First-principles data

formula, symmetry, system, lab value, method, calculated band gap [eV]
Al3GaN4, Pm-3m, at 8 GPa, "Al0.75Ga0.25N (alloy, wurtzite, P63mc): band gap = 5.25 eV (film, 300 K, deep-UV photoluminescence)", HSE06@PBE, 3.43
Sc3In2Ga3, P-6m2, +2% uniaxial strain along [0001], -, SCAN, 0.00
CsKPtF6, F-43m, +1% uniaxial strain along [111], -, PW91, 2.76
W4Se5Te3, No. 156, -, -, PBE0@PBE, 1.62
WMo3N4, P2/m, +2.4% biaxial strain in the (010) plane, -, r2SCAN, 0.00
Hg2CdTe3, No. 156, -, -, LDA, 0.00
orthorhombic BaCl2, Pnma, -, -, GW (G0W0 from PBE), 7.31
ReMo2S5Se, -, "nanosheet, uniaxial Δa/a0 = -1%, with a the shortest lattice vector", -, PBEsol, 0.00